[SevenNet-0 (machine-learned potential)] ordered Hf0.5Zr0.5C (space group R-3m, no. 166): V/N = 12.9 A^3/atom
[PBE] NiMo (space group Pm-3m, no. 221): V/N = 13.4 A^3/atom
[PBEsol] CdTe: enthalpy of formation = -0.38 eV/atom [experimental value: formation enthalpy = -99.6 kJ/mol (298 K)]
[PBEsol] ordered In0.5Sc0.5N (space group R3m, no. 160), on the lattice of InAlN2: average nearest-neighbour interatomic distance = 2.013 angstrom, Sc-site bond length averaged over the 4 nearest neighbours = 2.002 angstrom
[HSE06] LiAlSi (space group F-43m, no. 216): calculated band gap = 0.71 eV
[SCAN] NaNCO (space group R3m, no. 160), at 7.5 GPa: conduction-band effective mass = 0.59 m_e
[r2SCAN] AlBN2 (space group P-4m2), -2% biaxial strain in the (110) plane: conduction-band effective mass = 0.40 m_e
[non-SCC DFTB (tight binding)] beta-cristobalite SiO2 (space group I-42d, no. 122), +1% biaxial strain in the (001) plane: energy difference ΔE with respect to the unstrained lattice = 0.346 meV/atom, average of the two in-plane principal stresses (tension taken as positive) = 0.396 GPa
[LDA] NbTaMo2 (space group Fm-3m), on the lattice of NbWMo2: calculated band gap = 0.00 eV
[PBEsol] delafossite AgRhO2 (space group R-3m): conduction-band effective mass = 0.42 m_e
[PET-OMat-S (machine-learned potential)] IrCuAl2 (space group P4/mmm, no. 123) (remark: without LO-TO splitting): highest-frequency Γ mode without LO–TO splitting = 370 cm⁻¹
[PBE] simple cubic Bi (space group Pm-3m): calculated band gap = 0.00 eV [experimental value: Bi (phase not stated): band gap = 0.8 eV (monolayer, planar honeycomb bonded to SiC(0001), topologically nontrivial gap)]
[PBEsol] AlTiCN (space group R3m, no. 160): average DOS within approximately ±0.2 eV of the Fermi level = 0.080 states/eV per atom, VRH shear modulus G = 165.6 GPa, Young's modulus E in the Hill approximation = 406.6 GPa, C11 = 512.3 GPa, C12 = 131.2 GPa, C13 = 108.9 GPa
[GW (G₀W₀@PBE)] GaP, -1.6% biaxial strain in the (001) plane: calculated band gap = 2.00 eV [experimental value: unstrained GaP (F-43m): band gap = 2.26 eV (approximate)]
[PET-OMAD-S (machine-learned potential)] ordered ZnS0.5Se0.5 (space group P-4m2, no. 115), +1.5% biaxial strain in the (001) plane: V/N = 21.0 A^3/atom
[PBEsol] NaInSe2 (space group R-3m, no. 166), +1.2% biaxial strain in the (0001) plane: V/N = 24.1 A^3/atom [experimental value: unstrained NaInSe2 (R-3m): volume = 23.79 Å³/atom (diffraction)]
[WC] ordered Ga0.5Al1.5NAs (space group P-4m2, no. 115): V/N = 16.1 A^3/atom
[MACE-MPA-0 (machine-learned potential)] rhombohedral Sb (space group R-3m), -0.5% uniaxial strain along [1-100] (remark: doubtful: it relaxed to a cell whose proportions differ from the given one's by over 8%): V/N = 32.3 A^3/atom [experimental value: unstrained Sb (R-3m): volume = 29.99 Å³/atom (78 K, diffraction)]
[revPBE+D3(BJ)] mixed-valence perovskite CsAuBr3: harmonic mean of the directional hole effective masses = 0.161 m_e
[PBE0@PBE] MgZnSe2 (space group P63mc): calculated minimum direct energy gap = 3.394 eV
[PBE] NiSi2 (space group Fm-3m, no. 225), at 4 GPa: lowest zone-center optical phonon frequency (negative if imaginary) = 316.9 cm⁻¹
[PBE] L1₁-ordered PtCu, at 20 GPa: out-of-plane (c-axis) ρλ product = 13.97 10⁻¹⁶ Ω m²
[PBE] VN (space group P-6m2, no. 187), on the lattice of TaN: bulk modulus B_0 = 92 GPa [experimental value: VN (Fm-3m): bulk modulus = 268 GPa (single crystal, film, Voigt-Reuss-Hill average of measured single-crystal elastic constants)]
[r2SCAN] zinc-blende GeC (space group F-43m): calculated band gap = 1.91 eV
[rev-vdW-DF2] 2H-CuGaO2 (space group P63/mmc) (remark: doubtful): harmonic mean of the directional hole effective masses = 2.473 m_e
[Stillinger-Weber (force field)] ordered Hg0.5Zn0.5S (space group P3m1, no. 156): bulk modulus B_0 = 87 GPa
[PBEsol] InBN2 (space group P-4m2, no. 115) (remark: doubtful): static ε_r = 18.2
[RPBE+D3] CsAu (space group Pm-3m, no. 221), +2.4% biaxial strain in the (110) plane, other dimensions held: calculated band gap = 1.40 eV [experimental value: unstrained CsAu (Pm-3m): optical gap = 2.5 eV (strong excitonic absorption threshold, weaker absorption at lower energies, optical absorption)]
[PET-OMat-S (machine-learned potential)] Cu2RhAg (space group P3m1, no. 156): lowest zone-center optical phonon frequency (negative if imaginary) = 62.34 cm⁻¹
[r2SCAN] TaMoN (space group R3m, no. 160): elastic-constant Debye temperature T_D = 306.1 K
[PBEsol] NaCl-type YAs, -3% biaxial strain in the (001) plane: calculated density = 6.044 g/cc, average nearest-neighbour interatomic distance = 2.788 angstrom, smallest first-neighbour distance of yttrium = 2.788 angstrom, maximum first-shell bond length around yttrium = 2.895 angstrom, (001) out-of-plane strain = 0.729 % [experimental value: unstrained YAs (Fm-3m): density = 5.59 g/cm³ (298 K)]
[PBEsol] Ti2CSn MAX phase, +2% uniaxial strain along [0001] (remark: doubtful: the result may have an error that comes from the set-up or the analysis): phonon-limited resistivity along the c axis at room temperature = 26.43 μΩ-cm